DFT results

beta-cobalt, started as fcc
functional: DFT (LDA)
net spin moment: 1.57 μB per atom
measured: saturation moment per atom = 1.74 μB (fcc, saturation magnetization)

CsLuS2 (space group R-3m, no. 166)
functional: revPBE+D3(BJ)
volume per atom: 27.2 Å³/atom

CrO3 (space group Ama2), +1% uniaxial strain along [100]
functional: PBE+D3(BJ)
E(ε) − E(0): 0.340 meV per atom
longitudinal stress in uniaxial tension (+) or compression (−): 0.907 GPa

IrCu2Al (space group P4/mmm)
functional: MACE-MPA-0 (machine-learned potential)
elastic stiffness c11: 133.4 GPa
elastic stiffness c12: 176.0 GPa
elastic stiffness c13: 180.3 GPa
elastic stiffness c33: 270.0 GPa
elastic stiffness c44: 89.05 GPa

CuPt-ordered Ga2PAs (space group R3m), +2% biaxial strain in the (0001) plane
functional: WC
calculated minimum direct band gap: 0.559 eV
measured: GaP0.5As0.5 (alloy, F-43m): smallest direct gap = 2.04 eV (polycrystal, 1e+17 carriers per cm³, 300 K, electroreflectance)

TlGaSeTe (space group C2, no. 5)
functional: rSCAN
remark: doubtful: it includes the strain energy of another functional's geometry
formation enthalpy: -0.33 eV atom⁻¹

Mg2Cu2SiGeO8 (space group Imm2, no. 44), +3.6% biaxial strain in the (100) plane
functional: DFT (PBEsol)
electronic DOS in a window of about ±0.4 eV centered on the Fermi energy: 0.330 states/eV per atom
spin polarization around the Fermi energy: -71.80 %
largest atomic spin magnetic moment: 0.574 μ_B
mean in-plane stress σ∥ (positive = tensile): 10.70 GPa

ScVPSb (space group P6_3mc, no. 186)
functional: PW91
volume per atom: 18.7 Å³/atom

CuCo2Ni (space group Pmm2)
functional: DFT (PBE)
volume per atom: 11.2 Å³/atom

SnGeSi2O8 (space group Cmmm, no. 65), +1.6% biaxial strain in the (001) plane, other dimensions held
functional: RPBE+D3
calculated minimum direct band gap: 1.906 eV

BiVS4 (space group P-6m2, no. 187), +1.6% uniaxial strain along [11-20]
functional: PBE+D3(BJ)
⟨ε⊥⟩: -0.686 %

rock-salt molybdenum mononitride
functional: DFT (r2SCAN)
volume per atom: 10.1 Å³/atom
measured: MoN (P63mc): volume = 10.01 Å³/atom (diffraction)

MoReSe4 (space group P-6m2)
functional: PBE+D3(BJ)
volume per atom: 19.4 Å³/atom

CoPdNi2Ge4 (space group Pm, no. 6)
functional: SevenNet-0 (machine-learned potential)
volume per atom: 14.3 Å³/atom

TiScO3 (space group R3c)
functional: DFT (PBEsol)
electronic DOS in a window of about ±0.2 eV centered on the Fermi energy: 0.403 states/eV per atom
spin polarization around the Fermi energy: 17.61 %
largest atomic spin magnetic moment: 0.493 μ_B

RbAlO2 (rubidium aluminate) (space group Fd-3m, no. 227)
functional: LAK
bulk modulus B: 103 GPa

SnGeSi4N8 (space group R3m, no. 160)
functional: PET-MAD-S 1.6 (machine-learned potential)
bulk modulus B: 260 GPa

orthorhombic GeS (space group Pnma), +1.2% biaxial strain in the (100) plane
functional: rev-vdW-DF2
orientationally averaged effective hole mass (harmonic average): 0.487 m_0
E(ε) − E(0): 1.618 meV per atom
mean in-plane stress σ∥ (positive = tensile): 1.147 GPa
measured: unstrained GeS (orthorhombic layered, Pnma): hole mass = 2.44 m_e (along c, 77 K, ARPES)

Bi2O2Te (space group R3m), at 8 GPa
functional: LDA (VWN)
calculated band gap: 0.19 eV

ordered Si0.5Ge0.125Sn0.375 (space group Cm, no. 8)
functional: DFT (PBE)
electronic DOS in a window of about ±0.2 eV centered on the Fermi energy: 0.120 states/eV per atom

Sr2HfNbO6 (space group I4/m, no. 87)
functional: DFT (PBE)
electronic DOS in a window of about ±0.2 eV centered on the Fermi energy: 0.247 states/eV per atom

TlPbI2Br (space group P4/mmm), at 6 GPa
functional: DFT (PBEsol)
volume per atom: 36.7 Å³/atom

TaWSe2Te2 (space group P3m1, no. 156)
functional: DFT (PBE)
remark: doubtful: it includes the strain energy of another functional's geometry
formation enthalpy: -0.41 eV atom⁻¹

NbW2Si6 (space group C222, no. 21), +3% uniaxial strain along [100]
functional: DFT (r2SCAN)
volume per atom: 14.0 Å³/atom